{"formula": "chalcopyrite CdSiAs2", "sg": "I-42d", "case": "temperature: 300, grain: 50", "xc": "Boltzmann equation in r2SCAN", "isotropic average of the lattice thermal conductivity tensor at 300 K (Boltzmann transport, r2SCAN meta-GGA) [W/(m K)]": 7.71, "lattice thermal conductivity along the least conductive direction at 300 K (BTE, r2SCAN) [W/(m K)]": 7.16, "κL,max/κL,min at 300 K (r2SCAN, BTE)": 1.12, "average relative linewidth ⟨Γ/ω⟩ at 300 K from the r2SCAN phonon Boltzmann equation [%]": 1.00, "ratio of coherence conductivity κc to total lattice thermal conductivity κL at 300 K (BTE with the r2SCAN functional) [%]": 1.52, "average lattice thermal conductivity at 300 K for a grain size of 50 nm (r2SCAN) [W/(m K)]": 2.4}
{"formula": "SiAs4S8", "sg": "I-4", "xc": "r2SCAN+rVV10", "calculated density [g/cm3]": 2.86, "energy above the lowest-energy combination of other phases [meV atom⁻¹]": 38, "E_coh [eV per atom]": 3.47}
{"formula": "HgZn5Si6As12", "sg": "I-4", "xc": "r2SCANh", "low-frequency dielectric constant": 12.6}
{"formula": "galena (PbS)", "sg": "Fm-3m", "xc": "HSE06+D3", "average volume per atom [Å3/atom]": 25.3, "experiment": "volume = 25.86 Å³/atom (120 K, diffraction)"}
{"formula": "Al1 O4 Sb1", "sg": "P-421m", "xc": "r2SCAN with independent particles and G0W0's gap, at 589 nm", "birefringence Δn at 589 nm for a photon energy below the direct gap": 0.074, "refractive index n at 589 nm (below the direct band gap)": 1.85}
{"formula": "B2 Ir1 Mo2", "sg": "Pnnm", "xc": "r2SCAN meta-GGA", "calculated density [g/cm3]": 12.04, "energy above the lowest-energy combination of other phases [meV atom⁻¹]": 43, "E_coh [eV per atom]": 6.58, "electronic DOS g(EF) [per eV per atom]": 0.47}
{"formula": "K4Mg3ZnAs4", "sg": "P-42m", "xc": "r2SCAN meta-GGA", "magnetization M [Bohr magnetons per atom]": 0.00}
{"formula": "Mn3CrO4", "sg": "Cmmm", "xc": "r2SCAN+U", "average volume per atom [Å3/atom]": 11.0}